Simulation summary

optB88-vdW predicts that LaNiSi [Fdd2] has a calculated energy band gap of 0.00 eV. Measurements on LaNiSi (I41md) find a band gap of 0 eV (a metal, no gap).